{"formula": "La2HfTe4Se", "sg": "Pnma", "xc": "r2SCAN+rVV10", "formation energy per atom [eV per atom]": -1.64}
{"formula": "Cr3Mn10Si5", "sg": "I4mm", "xc": "r²SCAN", "formation energy per atom [eV per atom]": -0.22}
{"formula": "rhombohedral B8 Cr3 Ni1 O24 Ru4", "sg": "R3̄", "xc": "r²SCAN", "formation energy per atom [eV per atom]": -2.06}
{"formula": "orthorhombic F3 O6 Sb1 Ta2", "sg": "I222", "xc": "r²SCAN", "formation energy per atom [eV per atom]": -2.74}
{"formula": "Ga12SbAs4P7", "sg": "Cm", "xc": "r2SCAN+rVV10", "crystallographic density D_x [g/cm^3]": 4.75, "energy relative to competing phases [meV/atom]": 33, "cohesion energy [eV per atom]": 3.61}
{"formula": "CdNi2O4", "sg": "I41/amd", "case": "(001) surface", "xc": "r²SCAN", "surface energy γ [J/m^2]": 1.01}
{"formula": "tetragonal Fe4 Ge1 Pt4", "sg": "I4/mmm", "xc": "r²SCAN", "formation energy per atom [eV per atom]": -0.24}
{"formula": "triclinic Au1 F30 Li1 Si4 Zn4", "sg": "P1̄", "xc": "r2SCAN+rVV10", "crystallographic density D_x [g/cm^3]": 4.38, "energy relative to competing phases [meV/atom]": 24, "cohesion energy [eV per atom]": 4.25}
{"formula": "trigonal Bi2 La4 Te3", "sg": "P3̄m1", "xc": "r2SCAN+D4", "cell volume per atom [Å³ per atom]": 38.8}
{"formula": "monoclinic Bi1 O4 Ti2", "sg": "C2/c", "xc": "r²SCAN", "cell volume per atom [Å³ per atom]": 16.2}
{"formula": "rhombohedral Co19 Ir5", "sg": "R3̄m", "xc": "r²SCAN", "maximum magnetic moment on an individual atom [μ_B]": 2.02, "μ_0M_s [T]": 0.00, "absolute spin polarisation at the Fermi level [%]": 0.00, "energy by which FM order is favored over the best competing order [meV per magnetic atom]": -5}
{"formula": "hexagonal Cu1 Na1 Te1", "sg": "P6₃/mmc", "xc": "r2SCAN+rVV10", "net spin moment [μB per atom]": 0.00}
{"formula": "orthorhombic Ge1 Si7 Ti4(101) slab", "sg": "I2₁2₁2₁", "xc": "r²SCAN", "surface energy γ [J/m^2]": 1.92}
{"formula": "orthorhombic S1 Zr2(801) slab", "sg": "Pnma", "xc": "r2SCAN+rVV10", "surface energy γ [J/m^2]": 1.76}
{"formula": "tetragonal B2 Fe5 Si1(112) slab", "sg": "I4/mcm", "xc": "r²SCAN", "surface energy γ [J/m^2]": 2.39}
{"formula": "β-GaSe", "sg": "P6₃/mmc", "xc": "HSE06+D3", "net spin moment [μB per atom]": 0.00}
{"formula": "tetragonal Bi1 O1 S2 Y1", "sg": "P4/nmm", "xc": "r²SCAN", "cell volume per atom [Å³ per atom]": 21.6}
{"formula": "tetragonal F3 K3 O3 Ta1 Tl1", "sg": "I4mm", "xc": "r2SCAN+rVV10", "crystallographic density D_x [g/cm^3]": 5.34, "energy relative to competing phases [meV/atom]": 36, "cohesion energy [eV per atom]": 4.99}
{"formula": "hexagonal Li1 Mg1 Na1 Sb1 Se4 Tl1(0001) slab", "sg": "P6₃mc", "xc": "r2SCAN+rVV10", "remark": "may be polar", "surface energy γ [J/m^2]": 0.38}
{"formula": "BaPr2Sc2O7", "sg": "P42/mnm", "xc": "r2SCAN+rVV10, without spin-orbit coupling, averaged at 300 K, over all directions", "direction-averaged hole mass [m_0]": 7.23}
{"formula": "triclinic Ge3 Mn1 O24 P6 Sr2", "sg": "P1̄", "xc": "r2SCANh", "remark": "the magnetic order is undecided", "maximum magnetic moment on an individual atom [μ_B]": 4.28, "μ_0M_s [T]": 0.14, "energy by which FM order is favored over the best competing order [meV per magnetic atom]": 0.0}
{"formula": "Cu2S", "sg": "P43212", "xc": "r2SCAN+rVV10", "cell volume per atom [Å³ per atom]": 14.3, "experiment": "volume 15.02 Å³/atom (diffraction)"}
{"formula": "CrB-type ThRu", "xc": "r²SCAN", "net spin moment [μB per atom]": 0.00}
{"formula": "Ag2ZnSiSe4", "sg": "I222", "xc": "r2SCAN+rVV10", "crystallographic density D_x [g/cm^3]": 5.70, "energy relative to competing phases [meV/atom]": 31, "cohesion energy [eV per atom]": 3.38}
{"formula": "tetragonal La1 O1 Se1", "sg": "I4/mmm", "case": "hydrogen in an interstitial position (Hᵢ)", "xc": "r2SCAN, against HSE06's band edges", "defect donor level below the conduction band edge [eV]": 1.29, "deepest defect transition level, from the nearer of the VBM and CBM [eV]": 0.83, "acceptor ionization energy [eV]": 0.83, "defect formation energy of interstitial hydrogen in the +1 charge state for E_F at the top of the valence band [eV]": 0.69}
{"formula": "hexagonal B2 Ca1 Fe3", "sg": "P6/mmm", "xc": "r²SCAN", "cell volume per atom [Å³ per atom]": 11.8}
{"formula": "HgNb7S16", "sg": "P2/c", "xc": "r2SCAN+rVV10", "crystallographic density D_x [g/cm^3]": 4.74, "energy relative to competing phases [meV/atom]": 91, "cohesion energy [eV per atom]": 5.07, "DOS at the Fermi level [per eV per atom]": 0.33}
{"formula": "LiSr4AsTe2Se", "sg": "P63/mmc", "xc": "r2SCAN+rVV10", "shear modulus [GPa]": 28, "Young modulus [GPa]": 68}
{"formula": "rhombohedral Lu1 O6 Sc1 Sr3", "sg": "R3̄c", "xc": "r²SCAN", "crystallographic density D_x [g/cm^3]": 5.96, "energy relative to competing phases [meV/atom]": 26, "cohesion energy [eV per atom]": 6.17}
{"formula": "alpha-LiAlO₂", "sg": "R3̄m", "xc": "HSE06", "computed minimum direct band gap [eV]": 8.56}
{"formula": "monoclinic Bi8 Co2 Cs1 Ni6 Te4 Y8 Zr2", "sg": "Pm", "xc": "r2SCAN+rVV10", "crystallographic density D_x [g/cm^3]": 7.43, "energy relative to competing phases [meV/atom]": 61, "cohesion energy [eV per atom]": 4.65, "DOS at the Fermi level [per eV per atom]": 0.10}
{"formula": "rhombohedral Ir4 Sr1 Tb1", "sg": "R3̄m", "xc": "r²SCAN", "remark": "4f moments left out", "maximum magnetic moment on an individual atom [μ_B]": 0.18, "μ_0M_s [T]": 0.04, "absolute spin polarisation at the Fermi level [%]": 19, "energy by which FM order is favored over the best competing order [meV per magnetic atom]": 4}